r2SCAN meta-GGA gives BaCu$_2$GeSe$_4$ (space group No. 152) a lattice constant a of 6.531 Å and a lattice constant c of 16.27 Å. In the lab, it shows a = 6.501 Å (single crystal, 296 K, single-crystal X-ray diffraction).